Calculated properties

With DFT-r2SCAN, we obtain for VGe₂ (No. 180) a ΔH_f of -0.1 eV atom⁻¹. Calculations on 1T-Li₂NiO₂ with r²SCAN+U yield a net magnetization of 0.0 μB per atom. With DFT-r2SCAN, we obtain for Nb3Cr3C (Fd-3m) a B_0 of 250 GPa. With DFT-r2SCAN, we obtain for Zr₂AlN MAX phase an elongation at peak tensile stress of 24 % and an ideal tensile strength along the c axis of 27.05 GPa. Calculations on the (102) face of MgBeS₂ (No. 122) with DFT-r2SCAN yield an ionisation energy of 6.7 eV. Calculations on α-NaMnO2 (C2/m) with r²SCAN+U+rVV10 yield a modulus of rigidity of 73 GPa and an elastic modulus of 180 GPa. With r²SCAN+rVV10, we obtain for Sn3Te2S (P-3m1) a volume per atom of 29 Å^3/atom. With DFT-r2SCAN, we obtain for the (110) surface of FeB-type TiSi (Pnma) a surface formation energy of 1.9 J/m^2. With DFT-r2SCAN, we obtain for the (111) face of Cu3Au-type Sc₃In a work function Φ of 3.8 eV. With DFT-HSE06, we obtain for Cs₂CoPd₂Se₄ (No. 69) a highest magnetic moment on any atom of 2.51 μB and a net magnetization of 0.13 T. With r²SCAN+U, we obtain for Mg₂MnTa₂O₈ (No. 15) a ρ of 6.64 g cm⁻³ and an E_hull (compound itself excluded from the hull) of 9 meV atom⁻¹. Calculations on ThSiTe (No. 139) with r²SCAN+rVV10 yield a ΔH_f of -1.0 eV atom⁻¹. Experiment gives ZnS (P63mc) a volume of 19.81 Å³/atom (diffraction). Calculations on hexagonal ZnS with DFT-r2SCAN yield a volume per atom of 20 Å^3/atom. With r²SCAN+DMFT on the frontier bands at 600 K, we obtain for VO(SeO3) (P21/c) a z component of the instantaneous local moment in frontier-band DMFT of 1 μB. Calculations on Zr₂NbH₆ (No. 71) with DFT-r2SCAN yield a first-stage gravimetric H₂ release capacity of 0.36 %. With DFT-r2SCAN, we obtain for Co₅Ge (No. 65) a net magnetization of 1.4 μB per atom.